rutile VO2 (P42/mnm), (100) surface, 9.2 Å film | GGA-PBE | vacuum work function: 5.75 eV; vs measured: VO2 (P21/c): work function 4.81 eV
CoNiGeSi (Pmc21), (110) surface, 8.4 Å film | DFT-LDA (remark: doubtful: it includes the strain energy of another functional's geometry) | surface energy γ: 1.93 J m⁻²
rhombohedral Mo3Ru3Co (11-20) (R3m), thickness t = 5.4 Å | GGA-PBEsol | magnetic moment: 0.11 μ_B/atom
alpha-cristobalite-like CO2 | GGA-PBE | mean atomic volume: 7.8 Å3/atom; vs measured: CO2 (Pa-3): volume 14.82 Å³/atom (150 K, diffraction)
AgBiMo2O8 (I-4) | rVV10+U (remark: doubtful) | orientationally averaged effective hole mass (harmonic average): 7.274 m0
MoAlB MAB phase, neutral V_Al, supercell of 30 atoms | r²SCAN | maximum change in position of a host atom: 0.227 Å
orthorhombic NbWMo2Se8 (Pmm2), neutral V_Mo (site 2 of 2), supercell of 24 atoms | rev-vdW-DF2 | density of states within about 0.4 eV of the Fermi energy: 0.637 states/eV per atom
monoclinic SnCSi10 (Cm) | r²SCAN | mean atomic volume: 19.3 Å3/atom
trigonal ordered Cd0.5Hg0.5Te (P3m1) | r²SCAN | lattice parameter a: 4.640 Å | lattice parameter c: 7.606 Å
SnGeSeTe (R3m), (11-20) surface, 8.4 Å film | GGA-PBEsol | surface energy γ: 0.32 J m⁻²
trigonal Ga2NP (11-20) (P3m1), thickness t = 5.3 Å | optB88-vdW | ionisation energy: 5.66 eV
orthorhombic ordered Ge0.5Si0.5O2 (100) (Cmmm), thickness t = 12.1 Å | rigid-ion Morse (force field) | surface energy γ: 1.97 J m⁻²
rhombohedral Zn2SnGeO6 (R3), neutral Zn_Ge, supercell of 40 atoms | GGA-PBEsol | calculated largest energy gap near the Fermi level: 1.431 eV | calculated energy separation between the highest filled and lowest empty states: 0.000 eV
RhPtAl2 (P4/mmm), (110) surface, 6.6 Å film | r²SCAN | density of states within about 0.2 eV of the Fermi energy: 0.310 states/eV per atom
hexagonal Hf2S (P63/mmc), Zr_Hf, 1 in every 16 substituted | GGA-PBEsol | density of states within about 0.4 eV of the Fermi energy: 0.435 states/eV per atom
C14 TiMn2 | GGA-PBEsol | density of states within about 0.4 eV of the Fermi energy: 1.281 states/eV per atom
tetragonal ordered Na0.5Li0.5H (P4/mmm) | HSE06@PBE | calculated bandgap: 4.71 eV
tetragonal CoAl2 (001) (I4/mmm), thickness t = 8.3 Å | r²SCAN | vacuum work function: 3.20 eV
trigonal Sn2SiGe3 (P3m1), In_Sn (next to 4 Sn), 1 in every 12 substituted | GGA-PBE | substitution energy E_sub: -0.06 eV
o-HfO2 (Pca21), N_O (3-fold site), N doping level: 6.25% | HSE06@PBE | calculated largest energy gap near the Fermi level: 2.917 eV | calculated energy separation between the highest filled and lowest empty states: 2.625 eV | total magnetization of the cell: 1 μB | highest spin magnetic moment among all atomic sites: 0.262 μB; vs measured: undoped HfO2 (monoclinic, P21/c): band gap 5.8 eV
trigonal Ti2CN (10-10) (P-3m1), thickness t = 7.8 Å | GGA-PBE | average nearest-neighbor distance: 2.084 Å | film thickness measured between the outermost atomic centers: 6.353 Å | shortest interatomic contact: 2.047 Å
monoclinic TiGe2O6 (C2/c) | HSE03 | calculated bandgap: 4.78 eV
monoclinic Ru2PtNi (010) (Cm), thickness t = 5.3 Å | GGA-PBEsol | surface energy γ: 2.87 J m⁻²
ordered GeTe0.75Se0.25, 2D form | GGA-PBE | average nearest-neighbor distance: 2.662 Å | separation of the outermost nuclei along the surface normal: 3.079 Å | lattice parameter a: 8.396 Å | lattice constant b: 8.717 Å | average distance between Se and its 3 nearest neighbours: 2.605 Å | average distance between Te and its 3 nearest neighbours: 2.845 Å
tetragonal Sn3Si4Ge7 (I-4m2), neutral V_Sn (site 2 of 2), 28-atom supercell, referenced to the pure elements | SevenNet-l3i5 (machine-learned potential) | energy of formation: 1.84 eV
linnaeite (Co3S4), Mn_Co (6-fold site), Mn doping level: 16.7% | r²SCAN | spin polarisation of the electronic states near the Fermi level: -28.41 % | highest spin magnetic moment among all atomic sites: 3.327 μB
GaP | SCAN | mean atomic volume: 20.3 Å3/atom; vs measured: volume 20.24 Å³/atom (diffraction)
tetragonal Ge5Si (I-4m2), B_Si, 1 in every 5 substituted | GFN1-xTB (tight binding) | calculated energy separation between the highest filled and lowest empty states: 0.000 eV
HgSO4 (Pmn21) | PBE+D3(BJ) | mean atomic volume: 13.2 Å3/atom; vs measured: volume 12.65 Å³/atom (diffraction)
hexagonal Nb4C2PS (11-20) (P-6m2), thickness t = 5.0 Å | GGA-PBE | density of states within about 0.2 eV of the Fermi energy: 0.541 states/eV per atom
monoclinic HfZr2Ti3N6 (100) (C2/m), thickness t = 4.7 Å | GGA-PBEsol | vacuum work function: 3.47 eV
rhombohedral Si4CGe3 (R3m) | r²SCAN | density of states within about 0.4 eV of the Fermi energy: 0.072 states/eV per atom